Simulation summary

* Mn2FeCo(010) surface (Immm), t_film = 3.9 Å: PBEsol (remark: doubtful) average distance from each atom to its closest neighbor 2.275 Å, vertical distance between the film's topmost and bottommost nuclei 2.676 Å, minimum atomic pair distance r_min 2.162 Å
* Ta2C, (10-10)-oriented film, thickness of about 8 Å, with substitution of the outermost Ta by V: PBEsol average distance from each atom to its closest neighbor 2.094 Å, thickness between the outermost atoms 6.307 Å, nearest-neighbor distance between a substituted site and the rest of the film 1.993 Å
* ordered GeS0.5Se0.5 (P2_1/m), two-dimensional structure, 1-layer-thick film: HSE06@PBE ionisation energy 5.19 eV; vs experiment: GeS0.5Se0.5 (alloy, Pnma): ionisation energy 5.6 eV (XPS)
* Si4GeC3 (P3m1): GFN1-xTB (tight binding) density of states N(E) averaged over approximately EF ± 0.4 eV 0.243 states/eV per atom
* Ti3CN2 (P-3m1): PBE mean atomic volume 9.8 Å3/atom
* ordered Sn0.4Ge0.6Se0.4Te0.2S0.4 (Cm): SevenNet-l3i5 (machine-learned potential) formation enthalpy -0.27 eV per atom
* scheelite-type CaMoO4 (I41/a), (001) surface, 11.6 Å film: PET-OMat-S (machine-learned potential) surface energy per unit area 0.38 J/m²
* ordered MoZr0.5Ti0.5O4 (C222): PET-OMat-S (machine-learned potential) Debye temperature from elastic wave velocities 414.9 K